| formula | symmetry | system | observed | theory | remark | result |
|---|---|---|---|---|---|---|
| Tl2K2SeS | Pmc21 | 1 + 1 superlattice | - | PET-OMat-S (machine-learned potential) | - | bulk modulus 13 GPa |
| Ba2Mg2BiSbH2 | P21/m | 2 + 2 superlattice | - | SOGGA | - | hole mass (harmonic mean over directions) 0.286 m_e |
| Al₈Fe₂CoMn | P4/mmm | 1/1 superlattice | - | r2SCAN+SOC | - | magnetic moment 0.23 μB/atom |
| zinc-blende ZnS | F4̄3m | - | hole mass 0.59 m_e (zincblende, 300 K) | GGA-PBEsol | - | hole mass (harmonic mean over directions) 0.355 m_e |
| hexagonal HfB₂ | - | - | Poisson's ratio 0.12 (polycrystal), Debye temperature 499 K (calorimetric, low-temperature heat capacity) | optB88-vdW | - | elastic constant C33 444.2 GPa; elastic constant C44 254.8 GPa; Poisson's ratio (Hill average) 0.143; longitudinal speed of sound in a polycrystal 7.148 km/s; transverse speed of sound in a polycrystal 4.615 km/s; elastic Debye temperature 700.8 K |
| NiAu2Zn | P4/mmm | - | - | LDA | - | density of states within about 0.4 eV of the Fermi level 0.407 states/eV per atom |
| SnGeSe4 | I-4 | 1 + 1 superlattice | - | GGA-PBEsol | - | onset of strong absorption (10 per μm) 1.794 eV; reflectance at 589 nm 36.15 %; refractive index at 589 nm 3.679; extinction coefficient at 589 nm 1.075; refractive index at 193 nm 1.561; extinction coefficient at 193 nm 2.117 |
| TaZrInAl | P4mm | - | - | HSE06 | - | formation energy -0.26 eV/atom |
| Cr2TiTe2Se2 | Cm | 1 + 1 superlattice | - | PBEsol+DMFT | - | theoretical band gap 0.00 eV |
| SnPd₄Ca₂GeSi₂ | P4mm | 2/2 superlattice | - | TPSS | - | density of states within about 0.4 eV of the Fermi level 0.502 states/eV per atom |
| TiHfCa₂Sb₄ | P2/m | 1/1 superlattice | - | vdW-DF | doubtful: it includes the strain energy of another functional's geometry | formation energy -0.71 eV/atom |
| AgYMg₂ | F4̄3m | - | - | GGA-PBEsol | - | formation energy -0.20 eV/atom |
| SrPbH2O2ClBr | P3m1 | 2 + 2 superlattice | - | GGA-PBEsol | - | median energy of the optical transitions 7.038 eV |
| In₂PdCuAu₆ | P3m1 | 1/1 superlattice | - | r2SCAN-L | doubtful: it includes the strain energy of another functional's geometry | formation energy -0.05 eV/atom |
| AgCuCo₄ | P4/mmm | 1/1 superlattice | - | SevenNet-0 (machine-learned potential) | doubtful: it relaxed to a cell whose proportions differ from the given one's by over 8% | bulk modulus 189 GPa |
| CuAlPd₂ | Pmmm | 3/3 superlattice | - | GGA-PBEsol | - | bulk modulus 178 GPa |
| Ag₂BaGe₂ | I4/mmm | - | volume 22.42 Å³/atom (diffraction) | GGA-PBEsol | - | volume 22.1 Å³/atom |
| Ni₅Mn | Amm2 | - | - | MACE-MPA-0 (machine-learned potential) | - | shear modulus (Hill average) 72.54 GPa; Young's modulus (Hill average) 189.3 GPa; highest zone-centre vibration of the computed cell 261.7 cm⁻¹; Poisson's ratio (Hill average) 0.305; longitudinal speed of sound in a polycrystal 5.476 km/s; transverse speed of sound in a polycrystal 2.902 km/s |
| Pt₈CeLa | P4/mmm | 1/1 superlattice | - | LAK | doubtful | refractive index at 589 nm 3.377 |
| SnInCu₆ | P4/nmm | 2/2 superlattice | - | r²SCAN | - | volume 13.9 Å³/atom |
| epsilon carbide (Fe₃C) | - | - | Fe3C (Pnma): volume 9.68 Å³/atom (220 K, diffraction) | GGA-PBEsol | - | volume 9.7 Å³/atom |
| Ni3Sn | Pmmn | - | Ni3Sn (P63/mmc): formation enthalpy -93.8 kJ/mol | GGA-PBEsol | - | formation energy -0.23 eV/atom |
| Cd₃Nb | Pm3̄m | - | - | RPA@r2SCAN | - | formation energy 0.06 eV/atom |
| InAg | Pnma | - | - | GGA-PBEsol | - | formation energy -0.04 eV/atom |
| CoWTaTi | F4̄3m | - | - | r2SCAN+rVV10 | - | volume 14.8 Å³/atom |
| Y2Hf4C3N3 | P2/m | 1 + 1 superlattice | - | HSE06 | - | theoretical band gap 0.00 eV |
| Al₃Ni₂CoPt₂ | R3m | - | - | LDA | - | density of states within about 0.4 eV of the Fermi level 0.899 states/eV per atom; spin polarisation near the Fermi level -42.28 %; largest spin moment on one atom 1.207 μB |
| L12 PbPt₃ | Pm3̄m | - | - | PET-OMat-S (machine-learned potential) | - | formation energy -0.08 eV/atom |
| V₂B₃ | Cmcm | - | volume 8.41 Å³/atom (diffraction) | HSE06 | - | volume 8.1 Å³/atom |
| Al₂InNAsP | Pc | 2/2 superlattice | - | GGA-PBEsol | - | formation energy -0.37 eV/atom |
| CuBS₂ | I4̄2d | - | - | rSCAN | - | volume 14.1 Å³/atom |
| Zn₄HgCdSe₂Te₄ | C222 | 2/2 superlattice | - | r²SCAN | - | mean distance from Hg to its 4 nearest neighbours 2.844 Å |